1. sodium gadolinium copper sulfide NaGd2CuS4 (space group R3m, rhombohedral): GGA-PBE V/N 22 Å3/atom
2. scandium copper silicide Sc2CuSi2 (space group P4/mbm, tetragonal): r²SCAN V/N 17 Å3/atom
3. niobium difluoride (space group P4_2/mnm, tetragonal): r²SCAN V/N 15 Å3/atom
4. HfIr intermetallic (space group Pnma, orthorhombic): GGA-PBE V/N 18 Å3/atom
5. strontium iron tungstate (space group P2_1, monoclinic): r²SCAN+U V/N 13 Å3/atom [experiment: Sr2FeWO6 (P21/c): volume 12.57 Å³/atom (diffraction)]
6. lead gold oxide PbAu2O2 (space group C2/c, monoclinic): r²SCAN V/N 18 Å3/atom
7. NiMn2WO6 (space group R3): r²SCAN+U V/N 11 Å3/atom
8. strontium magnesium pyrophosphate (space group P2_1/c, monoclinic): r²SCAN V/N 13 Å3/atom [experiment: volume 12.72 Å³/atom (293 K, diffraction)]
9. beta-molybdenum digermanide (space group I4/mmm, tetragonal), spin-restricted: r²SCAN V/N 15 Å3/atom [experiment: MoGe2 (Pnma): volume 15.65 Å³/atom (diffraction)]
10. Ag2 Fe1 Ge1 Se4 (space group I-42m, tetragonal): r²SCAN V/N 25 Å3/atom
11. rubidium lithium scandium fluoride Rb2LiScF6 (space group Fm-3m, cubic): r²SCAN V/N 14 Å3/atom
12. lithium titanium oxide Li4Ti3O7 (space group R3, rhombohedral), spin-restricted: r²SCAN+U V/N 9 Å3/atom